Computed values

According to DFT (PBEsol), Sr₂HfTiO₆ (No. 225) has an E_form of -3.38 eV atom⁻¹.
At the DFT-LDA level, Ga4TeSe3 (P2/m) (remark: doubtful: it includes the strain energy of another functional's geometry) shows an E_form of -0.47 eV atom⁻¹.
According to r2SCAN meta-GGA, In₂GaAsSb₂ (No. 44) (remark: doubtful: it includes the strain energy of another functional's geometry) has an E_form of -0.25 eV atom⁻¹.
According to PBE+D3, Cd2HgF6 (Immm) (remark: doubtful: it includes the strain energy of another functional's geometry) has an E_form of -2.15 eV atom⁻¹.
At the PET-MAD-S 1.6 (machine-learned potential) level, CuPt-ordered InGaSb₂ (No. 160) shows an E_form of -0.21 eV atom⁻¹.
According to r2SCAN meta-GGA, TaS₂ (No. 166) (remark: doubtful: it includes the strain energy of another functional's geometry) has an E_form of -1.19 eV atom⁻¹. Experimentally, TaS2 (phase not stated) has a formation enthalpy of -354 kJ/mol, or -1.223 eV/atom (298.15 K).
According to PET-OMAD-S (machine-learned potential), HfNb₃Al₂C₂ (No. 156) has an E_form of -0.61 eV atom⁻¹.
According to DFT (PBE), GeC₇ (No. 215) has an E_form of 0.70 eV atom⁻¹.
According to SevenNet-0 (machine-learned potential), HfSnGe₂Si₄O₁₆ (No. 5) has an E_form of -2.41 eV atom⁻¹.
At the DFT (PBE) level, Sn₃PbTe₄ (No. 221) shows an E_form of -0.31 eV atom⁻¹.
According to PET-MAD-S 1.6 (machine-learned potential), NaLaCd₄P₄ (No. 10) has an E_form of -0.64 eV atom⁻¹.
At the PET-OMat-S (machine-learned potential) level, Hf₂Ni₃Si₄ (No. 64) shows an E_form of -0.74 eV atom⁻¹.
According to MACE-MPA-0 (machine-learned potential), CeRh₂P₂ (No. 129) has an E_form of -1.14 eV atom⁻¹.
At the DFT (PBEsol) level, Ba3CdO4 (Pm-3m) (remark: doubtful: it includes the strain energy of another functional's geometry) shows an E_form of -2.03 eV atom⁻¹.
According to PET-OMat-S+D3(BJ) (machine-learned potential), monoclinic InSe has an E_form of -0.49 eV atom⁻¹. As measured, InSe (R3m) has a formation enthalpy of -118 kJ/mol (powder, 298 K, standard enthalpy from Barin's thermochemical tables).
At the DFT (PBEsol) level, chalcopyrite AgGaSe2 (I-42d) shows an E_form of -0.41 eV atom⁻¹. Experiment gives it a formation enthalpy of -239.4 kJ/mol (298 K, EMF).
At the rev-vdW-DF2 level, Zr₃Ta₄C₇ (No. 12) (remark: doubtful: it includes the strain energy of another functional's geometry) shows an E_form of -0.89 eV atom⁻¹.
According to PBEsol+D3(BJ)+SOC, In₃GaP₄ (No. 215) (remark: doubtful: it includes the strain energy of another functional's geometry) has an E_form of -0.19 eV atom⁻¹.
According to MS2, tetragonal SiS₂ (remark: doubtful: it includes the strain energy of another functional's geometry) has an E_form of -0.69 eV atom⁻¹. Measurements on SiS2 (Ibam) find a formation enthalpy of -250.6 kJ/mol (298 K).
According to r2SCAN meta-GGA, Sc₃Al₂N₅ (No. 71) (remark: doubtful: it includes the strain energy of another functional's geometry) has an E_form of -1.78 eV atom⁻¹.
According to PET-MAD-S 1.6+D3(BJ) (machine-learned potential), a sheet of YLuCl₆ (No. 5) (1 layer) has an E_form of -2.62 eV atom⁻¹.
According to DFT (PBE), Zn2STe (R3m) (remark: doubtful: it includes the strain energy of another functional's geometry) has an E_form of -0.57 eV atom⁻¹.
According to PET-OMat-S+D3(BJ) (machine-learned potential), HfZr₂SnS₈ (No. 8) has an E_form of -1.37 eV atom⁻¹.
According to DFT (PBEsol), Ba2TiMnSb4 (I-4m2) (remark: doubtful: it includes the strain energy of another functional's geometry) has an E_form of -0.62 eV atom⁻¹.